First-principles data

MnB4 [P21/c] by vdW-DF2 => elastic constant C33 474 GPa, elastic constant C44 210 GPa, elastic constant C66 199 GPa
chalcopyrite ZnSnP2 [I-42d] by LAK => elastic constant C33 114 GPa, elastic constant C44 56.4 GPa, elastic constant C66 57.0 GPa
A15 Cr3Si by PBE => elastic constant C33 481 GPa, elastic constant C44 143 GPa, elastic constant C66 143 GPa [experimental value: C44 129 GPa]
α-BeH2 [Ibam] by RPBE => elastic constant C33 79.8 GPa, elastic constant C44 29.2 GPa, elastic constant C66 19.7 GPa